Simulation summary

[PBEsol] double perovskite Ba₂MgWO₆ in Fm3̄m, #225 (remark: without LO-TO splitting): highest zone-center phonon frequency = 807 cm⁻¹ [measured: highest zone-centre phonon 812 cm⁻¹ (powder, Raman)]
[r2SCAN] LiNaMoO4 in I-4 (remark: without LO-TO splitting): highest zone-center phonon frequency = 912 cm⁻¹
[r2SCAN] NbPt₂ in Immm, #71, [100], [001] shear strain component = +3% (remark: without LO-TO splitting): highest zone-center phonon frequency = 194 cm⁻¹
[PBEsol] Ba2Cu3AgO4 in C2/m (remark: without LO-TO splitting): highest zone-center phonon frequency = 622 cm⁻¹